{"compound": "marcasite-type OsP₂", "system": "(010)-oriented surface, 17.7 Å film", "method": "LDA", "remark": "doubtful: it includes the strain energy of another functional's geometry", "surface energy [J/m2]": 2.29}
{"compound": "tausonite (TiSrO₃)", "method": "SevenNet-0 (machine-learned potential)", "shear modulus (Hill average) [GPa]": 98.94, "Young's modulus (Hill average) [GPa]": 247.8, "elastic constant C11 [GPa]": 302.2, "elastic constant C12 [GPa]": 99.18, "elastic constant C44 [GPa]": 97.28, "Poisson's ratio (Hill average)": 0.252, "experiment": "shear modulus = 116.8 GPa, Young's modulus = 285 GPa, C11 = 316 GPa (cubic, single crystal, 298 K, adiabatic), C12 = 100.64 GPa (cubic, single crystal, 298 K), C44 = 125 GPa (cubic perovskite, resonant ultrasound spectroscopy), Poisson's ratio = 0.226 (perovskite, 298 K, Hill average of single-crystal elastic constants, ultrasonic pulse)"}
{"compound": "InTi₃", "space_group": "Imm2, no. 44", "method": "PBEsol", "energy of formation [eV/atom]": -0.08}
{"compound": "ZnMg₂", "space_group": "P-62m, no. 189", "system": "(10-10)-oriented surface, 13.9 Å film", "method": "WC", "work function [eV]": 3.00}
{"compound": "BiSbSTe₂", "system": "Pb_Bi in a sheet, 1 in 4", "method": "HSE06", "remark": "doubtful", "net spin moment of the cell [μB]": 0.499, "largest spin moment on one atom [μB]": 0.053}
{"compound": "ScLuSi₂O₇", "space_group": "C2, no. 5", "method": "vdW-DF", "remark": "doubtful: it includes the strain energy of another functional's geometry", "energy of formation [eV/atom]": -3.30}
{"compound": "TiZrHf₂N₄", "space_group": "P-1, no. 2", "system": "O_N (next to 3 Hf, 1 Ti and 2 Zr), 1 in 16", "method": "r2SCAN", "substitution energy [eV]": -1.31}
{"compound": "NbTaLi₂O₆", "space_group": "R3, no. 146", "method": "PBEsol", "computed band gap [eV]": 3.48}